| formula | space group | case | method | remark | result | experimental value |
|---|---|---|---|---|---|---|
| KAuSe2O8 | P-1, triclinic | - | hybrid DFT (HSE06) | - | calculated VBM–CBM gap 3.81 eV | - |
| La2YGa | P4/mmm | on the lattice of La2YSn | DFT (PBEsol) | doubtful | D(E) averaged from about 0.2 eV below to about 0.2 eV above E_F 1.143 states/eV per atom | - |
| ZrSi5N8 | R-3m, rhombohedral | - | DFT (PBEsol) | - | bulk modulus B 260 GPa | - |
| LaSn2 | I41/amd, tetragonal | - | hybrid DFT (HSE06) | - | calculated VBM–CBM gap 0.00 eV | - |
| MgY2ZrN4 | I-42m | - | mBEEF | - | formation enthalpy -1.56 eV/atom | - |
| GaAl2BSb4 | Pmm2, orthorhombic | - | DFT (r2SCAN) | doubtful: the gap is so narrow that the bands may be inverted | average electron effective mass 0.17 m₀ | - |
| NiCoO2 | R-3m, rhombohedral | +3.6% isotropic strain within the (0001) plane | hybrid DFT (HSE06) | - | atomic volume 10.0 A^3/atom | - |
| ordered Mg0.75Zn0.25O | Cmmm, orthorhombic | 2 GPa | rigid-ion Morse (force field) | - | atomic volume 9.3 A^3/atom | - |
| tetragonal KNbO3 | - | uniaxially strained by -4.5% along [001] | rSCAN | - | atomic volume 12.5 A^3/atom | unstrained KNbO3 (P4mm): volume = 12.98 Å³/atom (diffraction) |
| Zr2NbSb | Ama2 | - | LAK | - | calculated VBM–CBM gap 0.00 eV | - |
| Ag2ScGaSSe3 | P1, triclinic | - | DFT (r2SCAN) | - | formation enthalpy -0.87 eV/atom | - |
| PbZrO3 | R3c, rhombohedral | - | DFT (PBEsol) | - | elastic constant C44 48.79 GPa; frequency of the highest optical mode at Γ in the computed cell 772.0 cm⁻¹; Hill-averaged Poisson ratio 0.293; longitudinal acoustic velocity (polycrystalline average) 4.778 km s⁻¹; transverse wave speed c_T in a polycrystalline solid 2.587 km s⁻¹; Debye characteristic temperature from elastic data 354.8 K | - |